Computed values

Calculations on Ba2CuTe3 in P-6 with SevenNet-l3i5 (machine-learned potential) yield a ΔH_f of -0.93 eV atom⁻¹.
Calculations on Mg2GeSiN4 in Pc (+4.5% [100]/[010] shear strain) with HSEsol yield a theoretical bandgap energy of 4.84 eV.
Calculations on Mg3CdZn4S8 in Pm with mBJ yield an electron effective mass m* of 0.31 m₀.
Calculations on antifluorite sodium sulfide in Fm-3m (-1.6% equibiaxial strain in (001)) with RPBE yield a cell volume per atom of 24.6 Å³ per atom. Experiment gives unstrained Na2S (Fm-3m) a volume of 23.39 Å³/atom (diffraction).
Calculations on Mg2ZnO3 in P-6m2 with BLYP+D3 yield a theoretical minimum direct band gap of 2.736 eV.
Calculations on corundum-type gallium oxide (uniaxial strain ε = +2% along [0001]) with PBEsol yield a hole effective mass (harmonic mean over directions) of 1.296 m₀, an energy relative to the unstrained structure of 3.246 meV per atom and a uniaxial stress (+ tensile, − compressive) of 5.615 GPa.
With PBEsol, we obtain for Nb (niobium) an elastic tensor component C44 of 18.26 GPa, a Poisson's ratio (Hill) of 0.422, a longitudinal acoustic velocity (polycrystalline average) of 5.044 km/s, a transverse elastic wave velocity in the polycrystal of 1.854 km/s and a θ_D from the mean sound velocity of 241.8 K. As measured, it has a C44 of 28 GPa (bcc, single crystal, ultrasonic), a Poisson's ratio of 0.38, a longitudinal speed of sound of 4.92 km/s (polycrystal, 293 K), a transverse speed of sound of 2100 m/s (bcc) and a Debye temperature of 276 K (calorimetric, limit T to 0 K).
Calculations on Cd2ZnS3 in P3m1 (lattice fixed to that of Cd2ZnSe3) with PBE yield an average nearest-neighbor distance of 2.569 Å and a ⟨d⟩ from the S site to its 4 NNs of 2.621 Å.